Q: What does revTPSS give for CaScSe2 (P4/mmm)?
A: The calculated bandgap is 0.00 eV.

Q: What does rVV10 give for BaGaAlSe4 (No. 125) (-0.75% biaxial strain in the (001) plane)?
A: The calculated bandgap is 1.62 eV.

Task: estimate the HSE06 result for Cs3K2AuSb2 (No. 166) (-1.2% biaxial strain in the (0001) plane).
Answer: calculated bandgap 1.72 eV

Q: What does HSE06 give for Hf4N4SO (No. 65)?
A: The calculated bandgap is 2.53 eV.

Task: estimate the HSE06+D3(BJ) result for ThSe2Cl2 (No. 12) (+3% biaxial strain in the (001) plane).
Answer: calculated bandgap 1.75 eV

Task: estimate the AM05 result for BaNbAuAs2 (No. 119).
Answer: calculated bandgap 0.00 eV

Task: estimate the r²SCAN result for LaRh2Si2N (No. 139) (+1.5% biaxial strain in the (100) plane).
Answer: calculated bandgap 0.00 eV

Task: estimate the HISS result for Sc2FePd (No. 123).
Answer: calculated bandgap 0.00 eV

Task: estimate the HSE06 result for RbLiGeF6 (P312).
Answer: calculated bandgap 8.66 eV

Q: What does HSE06 give for SrAl2Te4 (P4/nbm)?
A: The calculated bandgap is 2.18 eV.

Q: What does LDA give for Ti3WCN (No. 44)?
A: The calculated bandgap is 0.00 eV.

Task: estimate the HSE06 result for CuTl3P2Te2 (No. 115) (remark: doubtful: the k-points may have missed a band edge, or a crossing of bands).
Answer: calculated bandgap 0.18 eV

Q: What does GLLB-SC give for B4P3N (No. 44)?
A: The calculated bandgap is 0.84 eV.

Task: estimate the r²SCAN result for TiSn3O8 (No. 71).
Answer: calculated bandgap 2.47 eV

Q: What does BEEF-vdW give for Sc3Bi2Se (No. 12)?
A: The calculated bandgap is 0.00 eV.

Task: estimate the DSH result for KVOBr3Cl (No. 1) (-0.75% biaxial strain in the (001) plane).
Answer: calculated bandgap 3.50 eV

Task: estimate the rVV10 result for TaMn4Ru (F-43m).
Answer: calculated bandgap 0.00 eV

Q: What does HSE06 give for FePtPdNi5 (No. 123)?
A: The calculated bandgap is 0.00 eV.

Q: What does LDA give for indium monoselenide (No. 12) (-1.5% biaxial strain in the (100) plane)?
A: The calculated bandgap is 1.14 eV.
In experiments on unstrained InSe (layered bulk crystal, polytype not specified, R3m), the band gap is 1.35 eV (optical transmission).

Task: estimate the HSE12s result for SrZnSi2N4 (No. 82).
Answer: calculated bandgap 3.35 eV

Q: What does HSE06 give for Zn3S2Te (No. 156)?
A: The calculated bandgap is 1.26 eV.

Q: What does HSE06 give for InAl3P2Sb2 (No. 160) (+0.5% biaxial strain in the (0001) plane)?
A: The calculated bandgap is 1.15 eV.

Task: estimate the PBEsol result for NbMo5PtAg (No. 25).
Answer: calculated bandgap 0.00 eV

Task: estimate the HSE06 result for ZrWV2 (Fm-3m).
Answer: calculated bandgap 0.00 eV

Task: estimate the HSE06 result for ZnIn2Se4 (P-42m).
Answer: calculated bandgap 1.85 eV
In experiments on ZnIn2Se4 (defect chalcopyrite, I-4), the band gap is 1.82 eV (photoelectric).

Task: estimate the HISS result for K2ScTlI6 (No. 146).
Answer: calculated bandgap 3.64 eV

Q: What does HSE03+SOC give for Li2AgAsS4 (No. 121) (+4.5% biaxial strain in the (100) plane)?
A: The calculated bandgap is 2.27 eV.

Q: What does LDA give for Ta2Mn (I4/mcm)?
A: The calculated bandgap is 0.00 eV.

Task: estimate the TPSSh result for Ru4Al3In9 (P1) (+2.4% biaxial strain in the (001) plane).
Answer: calculated bandgap 0.34 eV

Q: What does HSE06 give for Ti2PtAg (No. 123)?
A: The calculated bandgap is 0.00 eV.

Q: What does WC give for TaVSn2 (No. 44)?
A: The calculated bandgap is 0.00 eV.

Task: estimate the DD-RSH-CAM result for PS (No. 15) (at 1 GPa).
Answer: calculated bandgap 3.29 eV